## HfSi3O8 (C2/m)
DFT-PBEsol results
remark: without LO-TO splitting
highest optical phonon frequency at Γ: 877 1/cm

## CuGaSn (F4̄3m, no. 216)
PET-OMAD-S (machine-learned potential) results
remark: without LO-TO splitting
highest optical phonon frequency at Γ: 163 1/cm

## Ba2IrO3 (Immm)
SevenNet-0 (machine-learned potential) results
remark: without LO-TO splitting
highest optical phonon frequency at Γ: 455 1/cm

## Be₂CdSe₂Te (Cmc2₁, no. 36)
DFT-r2SCAN results
remark: without LO-TO splitting
highest optical phonon frequency at Γ: 501 1/cm

## GaBr2I (C2/m), at 2 GPa
DFT (LDA) results
remark: without LO-TO splitting
highest optical phonon frequency at Γ: 316 1/cm

## Na₂MgSiS₄ (I4̄2m, no. 121)
DFT-HSE06 results
remark: without LO-TO splitting
highest optical phonon frequency at Γ: 528 1/cm

## cubic perovskite BaMoO₃, uniaxial [001] strain of -0.5%
DFT-r2SCAN results
remark: without LO-TO splitting
highest optical phonon frequency at Γ: 546 1/cm

## TiCuZnAl (F4̄3m, no. 216)
DFT-PBEsol results
remark: without LO-TO splitting
highest optical phonon frequency at Γ: 270 1/cm

## Ba₂IrNiO₆ (Fm3̄m, no. 225)
SevenNet-0 (machine-learned potential) results
remark: without LO-TO splitting
highest optical phonon frequency at Γ: 669 1/cm

## Hg₂GeSiAs₄ (I4̄, no. 82)
MACE-MPA-0 (machine-learned potential) results
remark: without LO-TO splitting
highest optical phonon frequency at Γ: 316 1/cm

## Ti₃Cu (Pm3̄n, no. 223)
EAM (force field) results
remark: without LO-TO splitting
highest optical phonon frequency at Γ: 439 1/cm

## Rb₂NaCaF₆ (Fm3̄m, no. 225), 3 GPa
HISS results
remark: without LO-TO splitting
highest optical phonon frequency at Γ: 441 1/cm

## MnCrB2 (Amm2)
DFT-r2SCAN results
remark: without LO-TO splitting
highest optical phonon frequency at Γ: 770 1/cm

## BAl4Sb3As2 (R3m)
DFT-PBEsol results
remark: without LO-TO splitting
highest optical phonon frequency at Γ: 588 1/cm

## KScS2 (P-3m1)
DFT-PBEsol results
remark: without LO-TO splitting
highest optical phonon frequency at Γ: 338 1/cm

## BaHBrCl (Pm), at 4 GPa
DFT-HSE06 results
remark: without LO-TO splitting
highest optical phonon frequency at Γ: 4391 1/cm

## BaAuZn2 (R3m)
DFT-PBEsol results
remark: without LO-TO splitting
highest optical phonon frequency at Γ: 185 1/cm

## delafossite CuInO2 (R-3m), +3.6% shear strain between [11-20] and [1-100]
PET-MAD-S 1.6 (machine-learned potential) results
remark: without LO-TO splitting
highest optical phonon frequency at Γ: 660 1/cm
observed: unstrained CuInO2 (3-layer polytype, R-3m): highest zone-centre phonon 678 cm⁻¹ (powder, Raman)

## HfPdSi (Pnma, no. 62)
DFT-PBEsol results
remark: without LO-TO splitting
highest optical phonon frequency at Γ: 369 1/cm

## VPd₃ (Pm3̄m, no. 221), uniaxial [111] strain of +0.75%
PET-OMat-S (machine-learned potential) results
remark: not the ground state; without LO-TO splitting
highest optical phonon frequency at Γ: 209 1/cm

## TiW₃ (Immm, no. 71)
DFT-PBEsol results
remark: without LO-TO splitting
highest optical phonon frequency at Γ: 302 1/cm

## Ca₂InGaN₂ (P4mm, no. 99), 9 GPa
DFT-r2SCAN results
remark: without LO-TO splitting
highest optical phonon frequency at Γ: 746 1/cm

## SrCaI4 (P2/m), +2% biaxial strain in the (100) plane
SevenNet-0+D3(BJ) (machine-learned potential) results
remark: without LO-TO splitting
highest optical phonon frequency at Γ: 167 1/cm

## RbCs₂As (Fm3̄m, no. 225)
SevenNet-l3i5 (machine-learned potential) results
remark: without LO-TO splitting
highest optical phonon frequency at Γ: 81 1/cm